First-principles data

Q: What does PBE+D3 give for L12 PtCu3?
A: The lattice constant a is 3.671 Å.
In the lab, it shows a = 3.682 Å (ordered Cu3Au type).

Q: What does revTPSS give for O'3-NaNiO2 in C2/m?
A: The lattice constant a is 5.353 Å, the b is 2.843 Å, the length of lattice vector c is 5.572 Å and the crystallographic angle β is 110.58 °.
Measurements on NaNiO2 (C2/m) find a = 5.319, b = 2.845, c = 5.583 Å (Rietveld refinement of powder X-ray and neutron diffraction, on the paper's own axes).

Q: What does BEEF-vdW give for CuCrO2 in R-3m, rhombohedral?
A: The lattice constant a is 3.010 Å and the length of lattice vector c is 17.365 Å.
Experiment gives CuCrO2 (R-3m) a = 2.97, c = 17.09 Å (3-layer polytype, powder).

Task: estimate the revPBE result for Ag8SnSe6 in Pmn21, orthorhombic (remark: it relaxed far from the starting structure).
Answer: lattice constant a 8.106 Å, b 8.087 Å and length of lattice vector c 11.574 Å
As measured, Ag8SnSe6 (Pmn21) has a = 11.07 Å (β', 298 K, on the paper's own axes).

Q: What does PBEsol give for YGa in Cmcm, orthorhombic?
A: The lattice constant a is 4.276 Å, the b is 10.785 Å and the length of lattice vector c is 4.018 Å.
When it is measured, a = 4.302, b = 10.86, c = 4.073 Å (diffraction, on the paper's own axes).

Q: What does BLYP give for berthierite (FeSb2S4) (remark: it relaxed far from the starting structure)?
A: The lattice constant a is 12.440 Å, the b is 3.980 Å and the length of lattice vector c is 22.373 Å.
As measured, FeSb2S4 (Pnma) has a = 11.423, b = 3.765, c = 14.174 Å (diffraction, on the paper's own axes).

Task: estimate the PBE result for ε-FeSi in P213, cubic.
Answer: lattice constant a 4.447 Å
As measured, it has a = 4.489 Å (B20, 298 K).

Task: estimate the r2SCAN result for half-Heusler TiPtSn.
Answer: lattice constant a 6.188 Å
In experiments on it, a = 6.16 Å (diffraction).